{"compound": "orthorhombic MoWNb2Se8", "space_group": "Pmm2", "system": "-0.75% uniaxial strain along [001]", "method": "r²SCAN+D3(BJ)", "a-axis lattice constant [Å]": 3.390, "lattice parameter b [Å]": 12.87, "lattice parameter c [Å]": 5.812, "density [g/cm³]": 7.187, "mean distance to the closest neighbouring atom [Å]": 2.541, "distance from tungsten to the closest atom in its first coordination shell [Å]": 2.520}
{"compound": "monoclinic Sn3HfS7Se", "space_group": "Pm", "system": "+2% uniaxial strain along [100]", "method": "PBE+D3(BJ)", "a-axis lattice constant [Å]": 6.511, "lattice parameter b [Å]": 3.639, "lattice parameter c [Å]": 11.66, "density [g/cm³]": 5.035, "mean distance to the closest neighbouring atom [Å]": 2.569, "distance from sulfur to the closest atom in its first coordination shell [Å]": 2.496}
{"compound": "trigonal WTaSSe3", "space_group": "P3m1", "method": "PBE+D3(BJ)", "a-axis lattice constant [Å]": 3.322, "lattice parameter c [Å]": 12.52, "density [g/cm³]": 8.799, "mean distance to the closest neighbouring atom [Å]": 2.520, "distance from tungsten to the closest atom in its first coordination shell [Å]": 2.541, "first-shell W bond distance (max.) [Å]": 2.541}
{"compound": "fcc Ru", "method": "PBE", "a-axis lattice constant [Å]": 3.809, "density [g/cm³]": 12.15, "mean distance to the closest neighbouring atom [Å]": 2.693, "experiment": "Ru (hcp, P63/mmc): density = 12.3 g/cm³ (293 K)"}
{"compound": "W3MoS4Se4", "space_group": "Pm", "system": "+0.75% uniaxial strain along [010]", "method": "PBE+D3(BJ)", "a-axis lattice constant [Å]": 5.555, "lattice parameter b [Å]": 3.240, "lattice parameter c [Å]": 12.48, "density [g/cm³]": 8.070, "mean distance to the closest neighbouring atom [Å]": 2.446, "distance from selenium to the closest atom in its first coordination shell [Å]": 2.521}
{"compound": "CuAlCl2Br2", "space_group": "Cm", "system": "+1% uniaxial strain along [010]", "method": "PBE+D3(BJ)", "a-axis lattice constant [Å]": 12.03, "lattice parameter b [Å]": 3.612, "lattice parameter c [Å]": 6.534, "density [g/cm³]": 3.806, "mean distance to the closest neighbouring atom [Å]": 2.390, "distance from chlorine to the closest atom in its first coordination shell [Å]": 2.258}
{"compound": "tetragonal TaAlBa2Se6", "space_group": "P4/mmm", "system": "at 1 GPa", "method": "PBE", "a-axis lattice constant [Å]": 5.080, "lattice parameter c [Å]": 10.23, "density [g/cm³]": 6.014, "mean distance to the closest neighbouring atom [Å]": 2.723, "distance from barium to the closest atom in its first coordination shell [Å]": 3.455, "first-shell Ba bond distance (max.) [Å]": 3.762}
{"compound": "orthorhombic PdSi", "system": "+0.75% biaxial strain in the (001) plane", "method": "PBE", "a-axis lattice constant [Å]": 5.659, "lattice parameter b [Å]": 3.486, "lattice parameter c [Å]": 6.144, "density [g/cm³]": 7.370, "mean distance to the closest neighbouring atom [Å]": 2.462, "distance from silicon to the closest atom in its first coordination shell [Å]": 2.462, "experiment": "PdSi (Pnma): a = 5.617, b = 3.391, c = 6.153 Å (diffraction, on the paper's own axes); unstrained PdSi (Pnma): density = 7.69 g/cm³"}
{"compound": "hexagonal Ga3CoNd5Er3", "space_group": "P63mc", "method": "PBE", "a-axis lattice constant [Å]": 10.09, "lattice parameter c [Å]": 7.304}
{"compound": "AlB2-type ScB2", "space_group": "P6/mmm", "method": "PBE", "a-axis lattice constant [Å]": 3.144, "lattice parameter c [Å]": 3.528, "density [g/cm³]": 3.660, "mean distance to the closest neighbouring atom [Å]": 2.054, "distance from scandium to the closest atom in its first coordination shell [Å]": 2.531, "first-shell Sc bond distance (max.) [Å]": 2.531, "experiment": "a = 3.148, c = 3.515 Å (295 K, quoted from earlier work), density = 3.665 g/cm³ (AlB2 type, calculated from lattice constants, X-ray)"}
{"compound": "3R-MoS2", "space_group": "R3m", "system": "+1.5% biaxial strain in the (0001) plane", "method": "PBE+D3(BJ)", "a-axis lattice constant [Å]": 3.199, "lattice parameter c [Å]": 17.82, "density [g/cm³]": 5.049, "mean distance to the closest neighbouring atom [Å]": 2.409, "distance from molybdenum to the closest atom in its first coordination shell [Å]": 2.409, "first-shell Mo bond distance (max.) [Å]": 2.410, "experiment": "unstrained MoS2 (3R, R3m): density = 5.0098 g/cm³ (single crystal); unstrained MoS2 (rhombohedral, R3m): a = 3.16, c = 18.45 Å"}
{"compound": "sphalerite ZnSe", "method": "PBEsol", "a-axis lattice constant [Å]": 5.638, "density [g/cm³]": 5.350, "mean distance to the closest neighbouring atom [Å]": 2.441, "experiment": "a = 5.674 Å (zincblende), density = 5.27 g/cm³ (300 K)"}